{"compound": "GeMoO2", "space_group": "Cmce", "method": "vdW-DF-cx", "volume [Å³/atom]": 13.1}
{"compound": "Ti3VO8", "space_group": "C222", "method": "r2SCAN+U", "volume [Å³/atom]": 11.5}
{"compound": "K2CuSb", "space_group": "Cmcm", "method": "r2SCANh", "volume [Å³/atom]": 32.5}
{"compound": "BaLu2O4", "space_group": "Pnma", "method": "r²SCAN", "volume [Å³/atom]": 14.9}
{"compound": "NaHf2(AsO4)3", "space_group": "R-3c", "method": "r2SCAN+rVV10", "volume [Å³/atom]": 15.3}
{"compound": "In2V2O7", "space_group": "Fd-3m", "method": "HSE", "volume [Å³/atom]": 10.7}
{"compound": "SrLa2WO7", "space_group": "P21/c", "method": "r2SCAN+rVV10", "volume [Å³/atom]": 14.0}
{"compound": "Hf2Ta2VAlC4", "space_group": "P63/mmc", "method": "r²SCAN", "volume [Å³/atom]": 12.7}
{"compound": "Sr2Cu3Ge5", "space_group": "Ibam", "method": "r²SCAN", "volume [Å³/atom]": 19.0}
{"compound": "C15b MgCu4Sn", "method": "r²SCAN", "volume [Å³/atom]": 14.2}
{"compound": "YB3O6", "space_group": "C2", "method": "r²SCAN", "volume [Å³/atom]": 11.8}
{"compound": "Hg3Al2Se6", "space_group": "R3", "method": "r²SCAN", "volume [Å³/atom]": 27.8}
{"compound": "La3PtI3", "space_group": "I4132", "method": "r2SCAN+rVV10", "volume [Å³/atom]": 35.9}
{"compound": "Ba7Ca(O2)8", "space_group": "Cm", "method": "GGA-PBEsol", "volume [Å³/atom]": 15.8}
{"compound": "RbZn4(BO3)3", "space_group": "P2/c", "measured": "volume = 12.80 Å³/atom (diffraction)", "method": "r²SCAN", "volume [Å³/atom]": 12.8}
{"compound": "SrCu2Ga3", "space_group": "P6/mmm", "method": "r2SCAN+rVV10", "volume [Å³/atom]": 17.3}
{"compound": "LaPdSb2", "space_group": "P4/nmm", "method": "r2SCAN+rVV10", "volume [Å³/atom]": 25.6}
{"compound": "C11b WSi2", "measured": "volume = 13.48 Å³/atom (diffraction)", "method": "r²SCAN", "volume [Å³/atom]": 13.4}
{"compound": "Zr3Zn", "space_group": "I4/mmm", "method": "r²SCAN", "volume [Å³/atom]": 20.6}
{"compound": "ZrWTc2", "space_group": "Fm-3m", "method": "r²SCAN", "volume [Å³/atom]": 16.1}
{"compound": "Ga4TiO8", "space_group": "C2/m", "method": "HSE", "volume [Å³/atom]": 11.2}
{"compound": "ZrNiAu", "space_group": "I4mm", "method": "r²SCAN", "volume [Å³/atom]": 16.6}
{"compound": "In2Te2Se", "space_group": "R-3m", "method": "r2SCAN+rVV10", "volume [Å³/atom]": 29.4}
{"compound": "YAl", "space_group": "Cmcm", "method": "r²SCAN", "volume [Å³/atom]": 25.6}